{"formula": "CaVO2Se", "sg": "Amm2", "xc": "PBE", "volume [Å³/atom]": 16}
{"formula": "wurtzite CdSe", "sg": "P63mc", "xc": "PBEsol+D3", "bulk modulus [GPa]": 58, "experiment": "bulk modulus 53 GPa"}
{"formula": "NbAs", "sg": "I41md", "xc": "PBEsol", "volume [Å³/atom]": 17, "experiment": "volume 17.39 Å³/atom (diffraction)"}
{"formula": "NiPd", "sg": "P63/mmc", "xc": "MACE-MPA-0 (machine-learned potential)", "lowest optical phonon at the zone centre (negative if imaginary) [cm⁻¹]": 71.34}
{"formula": "Pb2SSe", "sg": "R-3m", "xc": "PBE", "volume [Å³/atom]": 28}
{"formula": "SbSeBr", "sg": "Pnma", "xc": "LDA", "calculated smallest direct gap [eV]": 1.346}
{"formula": "GeO2", "sg": "C2221", "xc": "GLLB-SC", "electron effective mass [m_e]": 0.53}
{"formula": "bcc K", "case": "under 1 GPa", "xc": "PBE", "lattice constant a [Å]": 4.953, "density [g/cm³]": 1.069, "mean distance to the nearest neighbour [Å]": 4.290, "shortest distance from K to its first shell of neighbours [Å]": 4.290, "longest distance from K to its first shell of neighbours [Å]": 4.290, "change in volume [%]": -17.57, "experiment": "K (bcc, Im-3m) at ambient pressure: a = 5.33 Å (300 K); K (cubic, Im-3m) at ambient pressure: density 0.86 g/cm³ (293 K)"}
{"formula": "SiSSe", "sg": "P3m1", "case": "in the unit cell of GeSSe", "xc": "optB88-vdW", "bulk modulus [GPa]": 27}
{"formula": "ZnGe4S5", "sg": "I4/mmm", "case": "under 4 GPa", "xc": "WC", "volume [Å³/atom]": 18}
{"formula": "Co7Ni", "sg": "Pmm2", "xc": "LDA", "density of states within about 0.2 eV of the Fermi level [states/eV per atom]": 0.857, "spin polarisation near the Fermi level [%]": -59.27, "largest spin moment on one atom [μB]": 1.617}
{"formula": "Sn2SSe", "sg": "R-3m", "xc": "HSE06@PBE", "remark": "doubtful: the gap is so narrow that the bands may be crossed or inverted", "calculated smallest direct gap [eV]": 0.065}